Simulation summary

When TiS2 (P-3m1) is measured, the bulk modulus is 45.9 GPa (by x-ray diffraction under pressure). We ran MACE-MPA-0 (machine-learned potential) on cubic TiS2 and found that its bulk modulus is 44 GPa.